Computed values

Q: What does BEEF-vdW give for Hf2Ti3VN6 (P-3m1)?
A: The density of states N(E) averaged over approximately EF ± 0.4 eV is 0.537 states/eV per atom.

Task: estimate the DFT (r2SCAN) result for Nb3Rh (Pm-3n).
Answer: density of states N(E) averaged over approximately EF ± 0.4 eV 0.820 states/eV per atom, arithmetic mean of the Voigt and Reuss shear moduli 93.65 GPa, VRH Young's modulus 245.3 GPa, c11 400.6 GPa, c12 121.5 GPa and c44 71.35 GPa

Q: What does optB86b-vdW give for RhPt5 (P2/m)?
A: The density of states N(E) averaged over approximately EF ± 0.4 eV is 1.582 states/eV per atom.

Task: estimate the DFT (r2SCAN) result for NiPt2Au9 (C2/m).
Answer: density of states N(E) averaged over approximately EF ± 0.4 eV 0.503 states/eV per atom

Task: estimate the DFT-PBEsol result for CrAu4 (C2/m) (+4.5% biaxial strain in the (001) plane, other dimensions held).
Answer: density of states N(E) averaged over approximately EF ± 0.4 eV 0.494 states/eV per atom, maximum zone-centre phonon frequency ω_max of the modelled cell 157.6 cm⁻¹, maximum site-projected spin moment 3.718 μB, strain energy per atom 61.47 meV per atom and mean in-plane stress σ∥ (positive = tensile) 11.75 GPa
As measured, unstrained CrAu4 (Au4X structure, I4/m) has an ordered moment of 3.2 μB (for Cr, literature magnetic measurement).

Q: What does HSE06+D3(BJ) give for Ta3NbTe8 (R-3m)?
A: The density of states N(E) averaged over approximately EF ± 0.4 eV is 0.495 states/eV per atom.

Q: What does DFT (r2SCAN) give for Au3Sn6BiSb2 (C2/m)?
A: The density of states N(E) averaged over approximately EF ± 0.4 eV is 0.436 states/eV per atom.

Task: estimate the hybrid DFT (HSE06) result for SnGe7 (I-42m).
Answer: density of states N(E) averaged over approximately EF ± 0.4 eV 0.363 states/eV per atom and maximum zone-centre phonon frequency ω_max of the modelled cell 192.0 cm⁻¹

Q: What does DFT (r2SCAN) give for FeIr5 (Cmmm) (+2.4% uniaxial strain along [100], other dimensions held)?
A: The density of states N(E) averaged over approximately EF ± 0.4 eV is 0.916 states/eV per atom, the maximum zone-centre phonon frequency ω_max of the modelled cell is 209.9 cm⁻¹, the maximum site-projected spin moment is 3.301 μB, the strain energy per atom is 12.30 meV per atom and the uniaxial tensile stress (negative in compression) is 11.51 GPa.

Q: What does DFT (LDA) give for CrCuSi2Te6 (R3)?
A: The density of states N(E) averaged over approximately EF ± 0.4 eV is 0.524 states/eV per atom, the degree of spin polarisation around EF is 3.32 % and the maximum site-projected spin moment is 2.687 μB.

Q: What does DFT-PBEsol give for BaMn2Bi2O (P4/mmm)?
A: The density of states N(E) averaged over approximately EF ± 0.4 eV is 0.536 states/eV per atom, the arithmetic mean of the Voigt and Reuss shear moduli is 27.49 GPa, the VRH Young's modulus is 71.08 GPa, the maximum zone-centre phonon frequency ω_max of the modelled cell is 408.0 cm⁻¹, the maximum site-projected spin moment is 3.112 μB and the νH is 0.293.

Task: estimate the r²SCAN+D3(BJ) result for Ta4Te5Se3 (Cm).
Answer: density of states N(E) averaged over approximately EF ± 0.4 eV 0.510 states/eV per atom and maximum zone-centre phonon frequency ω_max of the modelled cell 237.9 cm⁻¹

Task: estimate the DFT-PBEsol result for TiNi2Al (I4/mmm).
Answer: density of states N(E) averaged over approximately EF ± 0.4 eV 0.771 states/eV per atom

Q: What does rev-vdW-DF2 give for Sc4Nb4SnGe3 (I4mm)?
A: The density of states N(E) averaged over approximately EF ± 0.4 eV is 0.789 states/eV per atom.

Q: What does SG4 give for Pd2AlGaTe8 (P-1)?
A: The density of states N(E) averaged over approximately EF ± 0.4 eV is 0.459 states/eV per atom.

Task: estimate the DFT (r2SCAN) result for NiCu (Pmmn).
Answer: density of states N(E) averaged over approximately EF ± 0.4 eV 0.895 states/eV per atom, degree of spin polarisation around EF -61.53 % and maximum site-projected spin moment 0.572 μB

Q: What does optB88-vdW give for Hf2SbAsBi2 (P4mm) (remark: doubtful)?
A: The density of states N(E) averaged over approximately EF ± 0.4 eV is 0.312 states/eV per atom.

Task: estimate the BEEF-vdW result for Mo2RuIr5Al4 (I4/mmm) (-0.8% strain applied along the [100] axis).
Answer: density of states N(E) averaged over approximately EF ± 0.4 eV 0.330 states/eV per atom

Task: estimate the DFT (r2SCAN) result for Ba2Mn4Pb3Ge (Amm2) (remark: not the ground state).
Answer: density of states N(E) averaged over approximately EF ± 0.4 eV 0.354 states/eV per atom, degree of spin polarisation around EF 10.09 %, maximum zone-centre phonon frequency ω_max of the modelled cell 209.0 cm⁻¹ and maximum site-projected spin moment 4.185 μB

Q: What does rev-vdW-DF2 give for Ru3RhSn8 (P422) (+2% biaxial strain in the (100) plane)?
A: The density of states N(E) averaged over approximately EF ± 0.4 eV is 0.566 states/eV per atom.

Q: What does DFT (LDA) give for WAl5 (P6322)?
A: The density of states N(E) averaged over approximately EF ± 0.4 eV is 0.185 states/eV per atom.

Task: estimate the r²SCAN-L result for Ru2CuPtO8 (Immm) (-1.5% equibiaxial strain in (100)).
Answer: density of states N(E) averaged over approximately EF ± 0.4 eV 0.614 states/eV per atom

Q: What does DFT (LDA) give for Ti2NbAl9 (P-3m1)?
A: The density of states N(E) averaged over approximately EF ± 0.4 eV is 0.553 states/eV per atom and the mixing enthalpy with respect to Pm-3m TiAl3 and Pm-3m NbAl3 is 0.076 meV per atom.

Q: What does DFT (LDA) give for iridium diboride (Pmmn)?
A: The density of states N(E) averaged over approximately EF ± 0.4 eV is 0.267 states/eV per atom.

Q: What does hybrid DFT (HSE06) give for Cu2Sb-type manganese aluminum germanide (P4/nmm)?
A: The density of states N(E) averaged over approximately EF ± 0.4 eV is 0.298 states/eV per atom, the degree of spin polarisation around EF is -18.45 % and the maximum site-projected spin moment is 3.848 μB.
When MnAlGe (P4/nmm) is measured, the ordered moment is 1.4 μB (powder, for Mn, neutron diffraction).

Task: estimate the DFT (LDA) result for Al5B2P2N5 (R3m).
Answer: density of states N(E) averaged over approximately EF ± 0.4 eV 0.104 states/eV per atom

Task: estimate the GAM result for SrPdAuSiGe (C2).
Answer: density of states N(E) averaged over approximately EF ± 0.4 eV 0.448 states/eV per atom and mixing enthalpy with respect to I-4m2 SrPdAuSi2 and I-4m2 SrPdAuGe2 4.798 meV per atom

Q: What does DFT-PBEsol give for Sc6In2GaS3 (C2/m)?
A: The density of states N(E) averaged over approximately EF ± 0.4 eV is 0.488 states/eV per atom, the arithmetic mean of the Voigt and Reuss shear moduli is 46.95 GPa, the VRH Young's modulus is 118.7 GPa, the maximum zone-centre phonon frequency ω_max of the modelled cell is 375.3 cm⁻¹, the mixing enthalpy with respect to R-3m Sc2InS and R-3m Sc2GaS is 14.95 meV per atom and the νH is 0.265.

Q: What does hybrid DFT (HSE06) give for TaWO4 (P-421m)?
A: The density of states N(E) averaged over approximately EF ± 0.4 eV is 0.284 states/eV per atom.

Task: estimate the optB88-vdW result for Sc3Pt2Ga (Immm).
Answer: density of states N(E) averaged over approximately EF ± 0.4 eV 0.581 states/eV per atom

Task: estimate the SCAN+rVV10 result for Y4HfZrN6 (C2/m).
Answer: density of states N(E) averaged over approximately EF ± 0.4 eV 0.184 states/eV per atom

Task: estimate the rVV10 result for VWMo2S6Se2 (P1).
Answer: density of states N(E) averaged over approximately EF ± 0.4 eV 0.386 states/eV per atom, arithmetic mean of the Voigt and Reuss shear moduli 32.94 GPa, VRH Young's modulus 82.45 GPa, maximum zone-centre phonon frequency ω_max of the modelled cell 392.4 cm⁻¹, mixing enthalpy with respect to Cm WMoS3Se and Cm VMoS3Se -0.276 meV per atom and νH 0.252